Calculated properties

Al<sub>3</sub>Hf<sub>7</sub>B<sub>20</sub> (space group P6/mmm, no. 191) was studied in DFT-r2SCAN, where its compression modulus equals 230 GPa.
GdSiBO<sub>5</sub> (space group P2<sub>1</sub>/c, no. 14) was studied in an estimate of Ce³⁺'s light (r²SCAN+U ΔSCF and a learned potential's force constants, scaled to measurement), where its estimated Ce³⁺ 5d→4f emission energy equals 3.50 eV.
TiW4C5 (space group P63/mmc) (partner: Ag(111)) was studied in a learned potential, on a structure that it relaxed and DFT didn't, where its MLIP work of adhesion W<sub>ad</sub> with Ag(111) (MLIP-relaxed structure, no DFT relaxation) equals 2.32 J/m², its wetting ratio W<sub>ad</sub>/2γ with Ag(111) (ML potential at its own optimized geometry, not DFT-optimized) equals 0.95 and its γ<sub>int</sub> with Ag(111) (MLIP energy and relaxation, not DFT-relaxed) equals 3.66 J/m².
Within DFT-r2SCAN, Ba2PdPt (space group P-3m1) is found to have a formation enthalpy of -0.75 eV atom⁻¹.
orthorhombic ZnSiN2 (space group Pna21) (start: r²SCAN) was studied in GW (G₀W₀@r²SCAN), where its calculated band gap equals 5.28 eV.
Within r²SCAN+rVV10, Au<sub>2</sub>SrF<sub>8</sub> (space group I-4, no. 82) is found to have a density of 6.56 g cm⁻³, a decomposition energy ΔE<sub>d</sub> (compound minus competing phases) of -95 meV/atom and a crystal binding energy relative to isolated atoms of 3.62 eV atom⁻¹.
A (10-11)-oriented surface of Zr<sub>2</sub>Th (space group P6/mmm, no. 191) was studied in DFT-r2SCAN, where its surface energy per unit area equals 1.50 J/m².
The (112) surface of Sc2Co2NiSi (space group Cmcm) was studied in RPBE (remark: on (112), with the saddle 0.03 eV below the gas), where its dissociative adsorption barrier of gas-phase N<sub>2</sub> (RPBE) equals 0.00 eV.
Within DFT-r2SCAN, InTbSe<sub>2</sub> (space group R-3m, no. 166) (remark: 4f moments left out) is found to have a magnetic moment per atom of 0.00 Bohr magnetons per atom.
CaSi<sub>4</sub>O<sub>9</sub> (space group C2/m, no. 12) was studied in DFT-r2SCAN, where its mean atomic volume equals 13.0 Å³/atom.
InAuMg (space group F-43m, no. 216) was studied in DFT-PBEsol, where its mean atomic volume equals 22.1 Å³/atom.
La3TaN4 (space group C2/m) was studied in DFT-r2SCAN, where its calculated band gap equals 0.00 eV.
ZrSr<sub>2</sub>GeO<sub>6</sub> (space group R-3, no. 148) was studied in DFT-r2SCAN (remark: without LO-TO splitting), where its highest-frequency Γ mode without LO–TO splitting equals 826 1/cm.
Within DFT-r2SCAN, Ca2ZnSn (space group Fm-3m) is found to have a density of 4.13 g cm⁻³, a decomposition energy ΔE<sub>d</sub> (compound minus competing phases) of 65 meV/atom, a crystal binding energy relative to isolated atoms of 2.78 eV atom⁻¹ and a DOS at E<sub>F</sub> of 0.18 per eV per atom.
TmNdO<sub>2</sub>Te (space group I4mm, no. 107) was studied in DFT-HSE06 (remark: 4f levels left out), where its calculated minimum direct energy gap equals 2.94 eV and its calculated fundamental gap including spin–orbit effects equals 1.85 eV.
BiGd<sub>2</sub>O<sub>2</sub> (space group I4/mmm, no. 139) was studied in DFT-r2SCAN, where its density equals 8.85 g cm⁻³, its decomposition energy ΔE<sub>d</sub> (compound minus competing phases) equals -93 meV/atom, its crystal binding energy relative to isolated atoms equals 6.07 eV atom⁻¹ and its DOS at E<sub>F</sub> equals 0.13 per eV per atom.
Within DFT-r2SCAN, Na2CaTeBr2 (space group Ibam) is found to have a density of 3.57 g cm⁻³, a decomposition energy ΔE<sub>d</sub> (compound minus competing phases) of 37 meV/atom and a crystal binding energy relative to isolated atoms of 3.34 eV atom⁻¹.
Within r²SCAN+D4, ScCl<sub>2</sub> (scandium dichloride) (space group P6<sub>3</sub>/mmc, no. 194) is found to have a density of 2.86 g cm⁻³ and a decomposition energy ΔE<sub>d</sub> (compound minus competing phases) of -8 meV/atom.
Within DFT-HSE06, LaLi<sub>5</sub>NaSb<sub>3</sub> (space group R3m, no. 160) is found to have a calculated band gap of 0.60 eV.
Bi<sub>15</sub>TlO<sub>8</sub>F<sub>32</sub> (space group P1, no. 1) was studied in a fit to the RPA's screening (on r²SCAN's bands), where its reciprocal screening length equals 1.34 Å⁻¹.
CsBa2AgHg2Te2Se2F2 (space group Cm) was studied in r²SCAN with spin-orbit coupling, where its spin splitting at the top of the valence band with the r2SCAN meta-GGA equals 61 meV, its coefficient of the k-linear term in the valence-band-edge spin splitting calculated with r2SCAN equals 0.85 eV Å, its relative weight of the Rashba component in the r2SCAN valence-band-edge spin texture equals 50 %, its fraction of the valence-band-edge spin texture along a single axis (r2SCAN) equals 100 % and its r²SCAN-calculated overall uniaxial share of spin polarisation at the valence band edge equals 100 %.
Within DFT-r2SCAN, a (116)-oriented surface of NbHf<sub>2</sub>ScGe<sub>8</sub> (space group Imm2, no. 44) (remark: on the HfNbGe6 side of (116), with the saddle 0.01 eV below the gas) is found to have an energy barrier for dissociating gaseous H<sub>2</sub> on the surface (r²SCAN) of 0 eV.
KZr2O2N (space group R3m) was studied in DFT-r2SCAN, where its density equals 5.50 g cm⁻³, its decomposition energy ΔE<sub>d</sub> (compound minus competing phases) equals 54 meV/atom, its crystal binding energy relative to isolated atoms equals 6.25 eV atom⁻¹ and its DOS at E<sub>F</sub> equals 0.12 per eV per atom.
A (213)-oriented surface of AlGa<sub>2</sub>Hf (space group I4/mmm, no. 139) was studied in DFT-r2SCAN, where its surface energy per unit area equals 1.46 J/m².